How well do first-principles methods describe Cu2C5NH4SBr (Pc)?

Volume
- calculated, r²SCAN: 12.97 Å³/atom
- lab: 13.11 Å³/atom (298 K, diffraction)